HSE06@PBE run on wurtzite GaP (112̄0) [P6₃mc, no. 186], slab thickness = 7.6 Å finished: calculated band gap E_g = 2.4 eV [experiment: GaP (P63mc): band gap 2.19 eV (nanostructure, film, 10 K, photoluminescence excitation)]
GGA-PBE run on BaSrHfTaO₆ [F4̄3m, no. 216], Sb_Ta defect, 1 out of 4 finished: lattice parameter a = 8.313 angstrom, avg. dopant–NN distance (6 neighbors) = 2.243 angstrom, volume change per atom = 2.014 %
GGA-PBEsol run on TiIrO₄ [Cmmm, no. 65], Hᵢ× defect, 24 atoms per supercell finished: DOS near E_F (about ±0.4 eV) = 0.316 states/eV per atom
GGA-PBEsol run on BaSeS3 [P21/m], (100) surface, 10.9 Å film finished: ionisation energy = 4.8 eV
r2SCAN+rVV10 run on YScTa2O8 [P2], Hf substituting for Sc, 1 in 4 (remark: doubtful: it includes the strain energy of another functional's geometry) finished: substitution energy E_sub = 1.8 eV
PBE+D3(BJ) run on SnPtSe₄ [P2/m, no. 10], ultrathin sheet, number of layers: 1 finished: CBM depth below vacuum = 4.6 eV
GGA-PBEsol run on HgCd₂ZnO₄ (112̄0) [P3m1, no. 156], slab thickness = 8.7 Å finished: CBM depth below vacuum = 5.1 eV
LDA run on InS [P6₃/mmc, no. 194], ultrathin sheet, number of layers: 1 finished: conduction-band effective mass = 0.22 m_e
GGA-PBE run on TiSiC₂ [P3m1, no. 156], V_C× defect (site 1 of 8), 48 atoms per supercell (remark: doubtful: the moment doesn't fit the electron count, so bands are partly filled on this k-mesh) finished: total spin moment m_s of the cell = 1.84 μ_B, highest spin moment of any atom = 0.156 μ_B
LDA run on TaNbO₅ [Pm, no. 6], V_Nb× defect, 28 atoms per supercell finished: mean outward relaxation of the nearest neighbours around the defect = 0.327 angstrom, maximum host-atom displacement = 1.435 angstrom
rigid-ion Morse (force field) run on Mg₃Zn₂O₅ [C2/m, no. 12] finished: compression modulus = 176 GPa
PET-OMat-S (machine-learned potential) run on W₂S₃Se [P3m1, no. 156], P_S defect (site 3 of 3), 1 out of 12 (remark: doubtful: it includes the strain energy of another functional's geometry) finished: substitution energy E_sub = 1.3 eV